Calculated properties

compound	symmetry	theory	volume [Å³/atom]	experiment
orthorhombic Y2TiO5	-	PBE0	13.3	-
η-carbide-type Zr3Zn3O	-	PBEsol	15.4	-
NdCoH6	R-3m	r2SCAN+rVV10	7.9	-
Ba5Mg4Au4	I4/m	r²SCAN	30.8	-
monoclinic Sc4SeS4	Cm, No. 8	r2SCAN+rVV10	19.7	-
orthorhombic Hf3GaN	Cmcm, No. 63	r²SCAN	16.3	-
D019 WCo3	P63/mmc, No. 194	r²SCAN	11.5	volume = 11.69 Å³/atom (diffraction)
orthorhombic Sc11Ir4In9	Cmmm, No. 65	r2SCAN+rVV10	20.4	-
tetragonal Zr3In2Al	P4/mmm, No. 123	r²SCAN	21.1	-
orthorhombic Fe48Sn15As	Fmm2, No. 42	r²SCAN	14.1	-
tetragonal Sr3ZnON2	P4/mmm, No. 123	HSE06	18.4	-
orthorhombic HfSiTe4	Cmc21, No. 36	rev-vdW-DF2	28.6	-